Computed values

| Crystal | Space group | System | Theory | Calculated band gap Eg [eV] | observed |
|---|---|---|---|---|---|
| orthorhombic CsPtH2 | Cmcm, no. 63 | - | r²SCAN+D3(BJ) | 0.00 | - |
| cubic BaSrMgMoO6 | F-43m, no. 216 | - | HSE06 | 3.54 | - |
| monoclinic Cu2CdGeSeSTe2 | Cm, no. 8 | - | HSEsol | 0.60 | - |
| rhombohedral CuSiBiS | R3m, no. 160 | - | HSE06 | 0.76 | - |
| rhombohedral InSbTe3 | R3m, no. 160 | +1.5% [1-100]/[0001] shear strain | HSE06+D3(BJ) | 0.27 | - |
| orthorhombic mercury selenide | Cmc2_1, no. 36 | - | HISS | 0.21 | HgSe (F-43m): band gap = 0.0 eV (zero-gap material) |
| rhombohedral LaNiCuZn | R3m, no. 160 | keeping the YNiCuZn lattice | HSE06 | 0.00 | - |
| tetragonal Rh2Ni3 | I4/mmm, no. 139 | - | PBEsol+DMFT | 0.00 | - |
| rhombohedral Rb3NbSeTe3 | R3m, no. 160 | biaxial ε∥ = -1.2%, (0001) plane | B1WC | 2.05 | - |
| orthorhombic ordered Mg0.25Zn0.75S | Amm2, no. 38 | - | LAK | 3.36 | Mg0.25Zn0.75S (alloy, P63mc): band gap = 3.95 eV (film, 300 K, optical transmission) |
| orthorhombic BaAuSi | Pmma, no. 51 | keeping the SrAuSi lattice | HSE06 | 0.00 | - |
| orthorhombic ordered Mg0.75Zn0.25Se | Amm2, no. 38 | biaxial ε∥ = -2%, (010) plane | HSE06 | 3.23 | - |